Calculated properties

Calculations on tetragonal TeSe2 (P41212, tetragonal) with r2SCAN yield an a of 6.397 Å, a c of 9.355 Å, a volumetric mass density of 4.955 g cm⁻³ and a mean nearest-neighbor separation of 2.574 Å.
Calculations on tetragonal GeS (P4/nmm, tetragonal) with rVV10 yield an a of 3.916 Å, a c of 5.604 Å, a volumetric mass density of 4.047 g cm⁻³ and a mean nearest-neighbor separation of 2.522 Å. Measurements on GeS (amorphous) find a density of 3.31 g/cm³.
With r2SCAN, we obtain for monoclinic ordered Ga0.5Al0.5N (Cm, monoclinic) (+1.5% uniaxial strain along [100]) an a of 11.72 Å, a unit cell dimension b of 3.136 Å, a c of 5.448 Å, a volumetric mass density of 4.718 g cm⁻³, a mean nearest-neighbor separation of 1.906 Å and a minimum first-shell coordination distance d_min of N of 1.892 Å.
With r2SCAN, we obtain for MnP-type NiSi (Pnma, orthorhombic) (+1.5% biaxial strain in the (001) plane) an a of 5.198 Å, a unit cell dimension b of 3.393 Å, a c of 5.477 Å, a volumetric mass density of 5.966 g cm⁻³, a mean nearest-neighbor separation of 2.274 Å and a minimum first-shell coordination distance d_min of Si of 2.274 Å. In the lab, NiSi (Pnma) shows a = 5.15, b = 3.35, c = 5.6 Å (powder, X-ray diffraction, on the paper's own axes). In the lab, unstrained NiSi (Pnma) shows a density of 5.93 g/cm³.
With r2SCAN, we obtain for tetragonal NaMgAs (P4/nmm, tetragonal) an a of 4.386 Å, a c of 7.100 Å, a volumetric mass density of 2.972 g cm⁻³ and a mean nearest-neighbor separation of 2.773 Å. In experiments on it, a = 4.417, c = 7.13 Å (diffraction).
With r2SCAN, we obtain for trigonal NiCu2 (P-3m1, trigonal) an a of 2.493 Å, a c of 6.143 Å, a volumetric mass density of 9.332 g cm⁻³, a mean nearest-neighbor separation of 2.489 Å, a minimum first-shell coordination distance d_min of Ni of 2.489 Å and a d_max from Ni to its first coordination shell of 2.493 Å.
With r2SCAN, we obtain for trigonal BaAlP2O8 (P-3m1, trigonal) an a of 5.069 Å, a c of 7.290 Å, a volumetric mass density of 3.627 g cm⁻³ and a mean nearest-neighbor separation of 1.671 Å.
With HSE06, we obtain for Pb6CdTe7 (I4/mmm) an a of 4.583 Å, a c of 44.99 Å, a volumetric mass density of 7.903 g cm⁻³ and a mean nearest-neighbor separation of 3.147 Å.
Calculations on monoclinic LuWO4 (P2/c, monoclinic) (at 10 GPa) with r2SCAN yield an a of 4.987 Å, a unit cell dimension b of 5.338 Å, a c of 5.084 Å, a volumetric mass density of 10.48 g cm⁻³, a mean nearest-neighbor separation of 1.938 Å and a minimum first-shell coordination distance d_min of O of 1.834 Å.
Calculations on ScNiF6 (R-3) (at 6 GPa) with r2SCAN yield an a of 4.784 Å, a c of 13.54 Å, a volumetric mass density of 4.041 g cm⁻³, a mean nearest-neighbor separation of 1.894 Å, a minimum first-shell coordination distance d_min of Sc of 2.004 Å and a d_max from Sc to its first coordination shell of 2.004 Å.
With r2SCAN, we obtain for delafossite AgAlO2 (R-3m, rhombohedral) (at 6 GPa) an a of 2.844 Å, a c of 18.24 Å, a volumetric mass density of 6.505 g cm⁻³, a mean nearest-neighbor separation of 1.946 Å, a minimum first-shell coordination distance d_min of Ag of 2.087 Å and a d_max from Ag to its first coordination shell of 2.087 Å. When AgAlO2 (3-layer polytype, R-3m) at ambient pressure is measured, a = 2.89, c = 18.27 Å (powder).
Calculations on rhombohedral ordered In0.5Ga0.5YN2 (R3m, rhombohedral) with r2SCAN yield an a of 3.550 Å, a c of 34.87 Å, a volumetric mass density of 5.478 g cm⁻³, a mean nearest-neighbor separation of 2.118 Å, a minimum first-shell coordination distance d_min of Ga of 1.925 Å and a d_max from Ga to its first coordination shell of 2.126 Å.